Simulation summary

Q: What does GGA-PBEsol give for trigonal K2SiH6 (remark: without LO-TO splitting)?
A: The highest zone-center phonon frequency is 1756 cm⁻¹.
In experiments on K2SiH6 (Fm-3m), the highest zone-centre phonon is 1739 cm⁻¹ (powder, Raman).

Task: estimate the HSE result for NaAlSe2 [C2/c] (-1.6% biaxial strain in the (001) plane).
Answer: calculated band gap 3.58 eV